Simulation summary

r2SCAN meta-GGA predicts that AgAuF5 (P-1) has a largest atomic magnetic moment of 0.36 Bohr magnetons, a μ_0M_s of 0.00 T and a magnetic energy difference ΔE = E_other − E_FM (lowest-energy other order) of -40 meV per magnetic atom.
HSEsol predicts that Cs2RbI3 (C2/m) has a calculated E_gap of 4.8 eV.
r2SCAN+rVV10 gives InTaS3I (P21) (remark: the magnetic order is undecided) a magnetic moment of 0.1 μB per atom.
r2SCAN+rVV10 gives Ba2SrSnSe4 (P2/m) a formation enthalpy of -1.9 eV atom⁻¹.
r2SCAN meta-GGA gives Ta2BC (Cmcm) a calculated E_gap of 0.0 eV.
r2SCAN+U gives CaMnCl4 (I41/a) a magnetic moment of 0.0 μB per atom.
HSEsol predicts that NaTl2SbCl6 (Fm-3m) has a volume per atom of 29 Å³/atom.
HSE06 hybrid DFT predicts that Sr3SCl4 (P3m1) has a calculated E_gap of 5.0 eV.
r2SCAN+U predicts that Pb2WO5 (C2/m) has a calculated density of 7.98 g/cm3 and an energy relative to competing phases of 7 meV atom⁻¹.
r2SCAN0 gives GaPO4 (Cc) a calculated direct gap E_g^dir of 8.09 eV and a calculated density of 3.00 g/cm3. Measurements on GaPO4 (P3121) find a band gap of 7.1 eV. Measurements on GaPO4 (trigonal, P3121) find a density of 3.567 g/cm³.
r2SCAN+rVV10 predicts that TaNi2Si2 (I4/mmm) has a magnetic moment of 0.0 μB per atom.
r2SCAN meta-GGA gives Gd2Zr2N3 (C2/m) a formation enthalpy of -1.6 eV atom⁻¹.
the learned potential PET-OMat (on structures that it relaxed and DFT didn't) predicts that NaUO2(BO3) (P63/mmc) (ion: Na, by: vacancy) has a sodium vacancy migration energy E_m (machine-learning interatomic potential) of 1.75 eV and an activation energy for sodium migration in all three dimensions by the vacancy mechanism, from a machine-learned interatomic potential of 2.87 eV.
r2SCAN meta-GGA predicts that Nb2V3Si3 (Ibam) has a magnetic moment of 0.0 μB per atom.
r2SCAN+U gives MgMn19O20 (I-4) a largest atomic magnetic moment of 4.00 Bohr magnetons, a μ_0M_s of 0.11 T and a magnetic energy difference ΔE = E_other − E_FM (lowest-energy other order) of -173 meV per magnetic atom.
DFT (PBE) gives Heusler YPd2Sn a formation enthalpy of -0.9 eV atom⁻¹.
r2SCAN meta-GGA predicts that SmRuAsO (P4/nmm) has a volume per atom of 17 Å³/atom.
r2SCAN+U gives MnSiO3 (C2221) a volume per atom of 14 Å³/atom. When MnSiO3 (P-1) is measured, the volume is 11.60 Å³/atom (diffraction).
r2SCAN+rVV10 gives TlAgCu2S2 (C2/m) a calculated density of 7.35 g/cm3, an energy relative to competing phases of 35 meV atom⁻¹ and an E_coh of 3.58 eV atom⁻¹.
r2SCAN+U predicts that Na3Ni3PtO8 (R-3) has a formation enthalpy of -1.3 eV atom⁻¹.
HSE06 hybrid DFT gives AgAlSi2As4 (I-4) a calculated direct gap E_g^dir of 1.49 eV.
rev-vdW-DF2 predicts that NbOI2 (C2) has a formation enthalpy of -1.4 eV atom⁻¹.
r2SCAN meta-GGA gives Ti7Nb9 (P-43m) a magnetic moment of 0.5 μB per atom.
r2SCAN+rVV10 predicts that SnI2F2 (Cmce) has a formation enthalpy of -1.5 eV atom⁻¹.
r2SCAN+U gives CoAsO4 (P3121) a largest atomic magnetic moment of 2.90 Bohr magnetons, a μ_0M_s of 0.00 T and a magnetic energy difference ΔE = E_other − E_FM (lowest-energy other order) of -3 meV per magnetic atom.
r2SCAN+U predicts that LiMnCl3 (P6322) has a formation enthalpy of -1.8 eV atom⁻¹.
r2SCAN meta-GGA predicts that V2IrN (P63/mmc) has a calculated density of 11.41 g/cm3, an energy relative to competing phases of 41 meV atom⁻¹, an E_coh of 6.25 eV atom⁻¹ and a DOS at E_F of 0.52 per eV per atom.
DFT (PBE) gives NaCu3TiS4 (P-43m) a magnetic moment of 0.0 μB per atom.
DFT (PBE) predicts that CuScF6 (P21/c) has a magnetic moment of 0.0 μB per atom.
r2SCAN with spin-orbit coupling predicts that Li2MgSiSe4 (I-4) has a r2SCAN+SOC band gap of 3.32 eV.
r2SCAN+rVV10 predicts that KInP2 (C2221) has a formation enthalpy of -0.4 eV atom⁻¹.
HSE06 hybrid DFT gives HgAl2CrF8 (Cmmm) a largest atomic magnetic moment of 2.97 Bohr magnetons, a μ_0M_s of 0.00 T and a magnetic energy difference ΔE = E_other − E_FM (lowest-energy other order) of -116 meV per magnetic atom.